Computed values

In experiments on ZnGaInO4 (amorphous), the electron mass is 0.34 m_e. When ZnGaInO$_4$ (space group #160) is calculated with PBEsol, the electron effective mass m* is 0.17 m_e.
When W$_2$TaO$_8$ (space group #38) (under uniaxial strain of +0.8% in the [010] direction) is calculated with PBEsol, the longest O bond length in the first coordination shell is 2.105 Å and the average Poisson strain is -0.150 %.
We ran PBE on GaAlCu$_2$O$_4$ (space group #164) and found that its atomic volume is 10.8 A^3/atom.
We ran PBEsol on rhombohedral AlF$_3$ (shear strain of +0.75% between the [1$\bar{1}$00] and [11$\bar{2}$0] directions) and found that its average nearest-neighbor distance ⟨d$_{NN}$⟩ is 1.807 Å, its shortest Al–neighbor distance in the first coordination shell is 1.805 Å and its longest Al bond length in the first coordination shell is 1.811 Å.
When Cu$_4$PtPdCo$_2$ (space group #99) (external pressure of 10 GPa) is calculated with PBE, the volumetric change is -5.206 %.
We ran LDA on a 2D slab of PtZr$_2$Se$_6$ (using the HfZr$_2$Se$_6$ cell parameters) and found that its VBM depth below vacuum is 5.74 eV.
In experiments on AlN (P63mc), the bulk modulus is 207.9 GPa (wurtzite). We ran MACE-MPA-0 (machine-learned potential) on wurtzite AlN (space group #186) and found that its bulk modulus B$_0$ is 176 GPa.
We ran PBE+D3(BJ) on orthorhombic MgSiN$_2$ (space group #33) and found that its formation energy is -1.29 eV/atom.
We ran MACE-MPA-0 (machine-learned potential) on InFeCo$_2$ (space group #123) and found that its bulk modulus B$_0$ is 146 GPa.
We ran PBE on VTiO$_4$ (space group #65) (+3% (001) biaxial strain) and found that its lattice parameter a is 6.714 Å, its unit-cell parameter b is 6.775 Å, its c lattice constant is 2.862 Å, its mass density is 4.153 g cm⁻³, its average nearest-neighbor distance ⟨d$_{NN}$⟩ is 1.933 Å and its shortest O–neighbor distance in the first coordination shell is 1.924 Å.
When Na5LiF6 (space group C2/m) is calculated with PBE, the electron effective mass m* is 0.60 m_e.
When ZnCo$_3$Si$_5$ (space group #156) ((0001) biaxial strain, ε$_∥$ = +3.6%, ε$_⊥$ = 0) is calculated with PBE, the ⟨σ$_∥$⟩ (tension positive) is 10.82 GPa.
When Mo$_2$NbNi (space group #225) (using the TiNbMo$_2$ cell parameters) is calculated with PBEsol, the theoretical band gap is 0.00 eV.
We ran MS2 on Mg$_2$LiNaF$_6$ (space group #38) (remark: doubtful) and found that its hole effective mass m$_h$* harmonically averaged over directions is 2.260 m_e.
We ran PBE on PrCrSb3 (space group Pbcm) and found that its atomic volume is 25.4 A^3/atom.
We ran r²SCAN on LiLaIn6 (space group P4/mmm) (remark: doubtful: the k-mesh, or the interpolation on it, may be too coarse) and found that its atomic volume is 25.0 A^3/atom.
When ZrHfAl$_4$C$_5$ (space group #160) (-3% (0001) biaxial strain) is calculated with r²SCAN, the density of electronic states g(E) within roughly 0.4 eV on either side of the Fermi level is 0.148 states/eV per atom, the energy difference ΔE with respect to the unstrained lattice is 35.76 meV per atom and the ⟨σ$_∥$⟩ (tension positive) is -16.83 GPa.
We ran PBE on Mg2SO (space group P4/mmm) (+0.5% biaxial strain in the (001) plane) and found that its theoretical band gap is 3.02 eV.
When ZnPbTe$_2$ (space group #140) (external pressure of 1 GPa) is calculated with PBEsol, the lattice parameter a is 7.809 Å, the c lattice constant is 6.955 Å, the mass density is 8.267 g cm⁻³, the average nearest-neighbor distance ⟨d$_{NN}$⟩ is 2.837 Å, the shortest Zn–neighbor distance in the first coordination shell is 2.668 Å and the longest Zn bond length in the first coordination shell is 2.668 Å.
We ran HSE06 on ZrSiO$_4$ (space group #216) (using the TiSiO$_4$ cell parameters) and found that its theoretical minimum direct energy gap is 6.555 eV.
We ran PBEsol on AgCo$_4$ (space group #5) (shear strain of +2.25% between the [100] and [010] directions) and found that its magnetic moment is 1.29 μB/atom.
When Ru2CoNiSi8 (space group C2/m) (+2% biaxial strain in the (001) plane) is calculated with MACE-MPA-0 (machine-learned potential), the energy difference ΔE with respect to the unstrained lattice is 8.972 meV per atom and the ⟨σ$_∥$⟩ (tension positive) is 5.135 GPa.
We ran r²SCAN on SnSi$_3$O$_8$ (space group #160) and found that its theoretical band gap is 3.92 eV.
When Sc3Zn2InO8 (space group Cm) is calculated with MACE-MPA-0 (machine-learned potential), the atomic volume is 12.9 A^3/atom.
When a 2D slab of InTaPCl is calculated with rSCAN, the work function φ is 4.36 eV.
When Al$_2$Ga$_6$PAs$_7$ (space group #156) is calculated with PBEsol, the formation energy is -0.34 eV/atom.
We ran PBEsol on BaSrHfPbO6 (space group F-43m) and found that its formation energy is -2.60 eV/atom.
We ran PBEsol on SnSiO$_4$ (space group #216) and found that its atomic volume is 22.5 A^3/atom.
When a sheet of BN (+2% biaxial strain in its plane) is calculated with PBE, the lowest q = 0 optical phonon frequency ν$_{opt}$ (minus sign if imaginary) is 806.5 1/cm.
When In$_3$Ni$_4$Si$_3$ (space group #6) is calculated with PBEsol, the avg. NN distance at the In site (11 neighbors) is 2.816 Å.
In experiments on Ni5Y (P6/mmm), the band gap is 0 eV (Haucke compound, a metal, no gap). We ran LDA (VWN) on CaCu5-type Ni$_5$Y and found that its theoretical band gap is 0.00 eV.
When MoSnInYS$_8$ (space group #119) (external pressure of 3 GPa) is calculated with PBE (remark: doubtful), the density of electronic states g(E) within roughly 0.4 eV on either side of the Fermi level is 0.146 states/eV per atom.